[GGA-PBE] Al3GaSb2As2 (space group Cmm2): hole conductivity effective mass (directional harmonic mean) = 0.148 m_e
[r²SCAN] HfZr3O8 (space group I-42m): calculated widest band gap in the vicinity of the Fermi level = 4.673 eV, calculated occupied-unoccupied gap = 4.673 eV
[rev-vdW-DF2] ordered GeSe0.5Te0.5 (space group Pmc21): cell volume per atom = 26.0 Å³/atom
[GGA-PBEsol] gold (Au): cell volume per atom = 17.0 Å³/atom [expt.: volume 16.96 Å³/atom (diffraction)]
[GGA-PBEsol] AlSc2YN4 (space group Pmmm), substitutional O impurity at the N site (next to 2 Al and 4 Sc), 1 in 16 (remark: doubtful: it includes the strain energy of another functional's geometry): substitution energy E_sub = -3.14 eV
[GGA-PBEsol] ordered Sc0.6In0.4N (space group Immm): transverse wave speed cT in a polycrystalline solid = 4.458 km/s, θD from the mean sound velocity = 647.6 K
[GGA-PBEsol] α-titanium, (10-10) surface plane, 20.1 Å film: average nearest-neighbour interatomic distance = 2.822 angstrom, slab thickness d between the centres of the outermost atoms = 18.29 angstrom, smallest interatomic separation = 2.799 angstrom
[r²SCAN] ZnCuAsBr (space group R3m), free-standing 2D crystal, 2 layers: density of states within about 0.2 eV of the Fermi energy = 0.237 states/eV per atom